Computed values

formula; space group; case; method; remark; result; measured
Ni5Ag3 intermetallic; Pmm2; -; EAM (force field); -; "G_VRH 25.78 GPa; Young's modulus (Voigt–Reuss–Hill average) 72.12 GPa; Poisson's ratio νH in the Hill approximation 0.399; aggregate compressional wave velocity VP 4.057 km s⁻¹; isotropic aggregate VS 1.665 km s⁻¹; Debye temperature from elastic wave velocities 234.1 K"; -
rubidium tantalum bromide RbTaBr6; R-3m; fixed RbTaCl6 cell; SCAN; -; electron band mass 1.20 m_0; -
CoPtF6; P-31c; -; DFT-PBEsol; -; volume per atom 12 Å³/atom; CoPtF6 (R-3): volume 12.46 Å³/atom (diffraction)
Sc4AsSe3; I4/mmm; -; DFT-PBEsol; without LO-TO splitting; highest-frequency Γ mode without LO–TO splitting 266 cm-1; -
Pb2SnTeO4Br2; Amm2; +2.4% equibiaxial strain in (100); PET-OMat-S (machine-learned potential); -; volume per atom 22 Å³/atom; -
C4H20B4Cl2N2O6; P-1; at 1 GPa; r2SCAN+D3(BJ); -; volume per atom 9 Å³/atom; -
AlGa2AsP2; C222_1; -; DFT-PBEsol; -; static dielectric constant κ 13; -
carbon dioxide; P4_2/mnm; under 4 GPa; SevenNet-l3i5+D3(BJ) (machine-learned potential); without LO-TO splitting; highest-frequency Γ mode without LO–TO splitting 2322 cm-1; CO2 (alpha-CO2 (cubic), Pa-3): highest zone-centre phonon 2344 cm⁻¹ (film, 65 K, infrared transmission spectroscopy)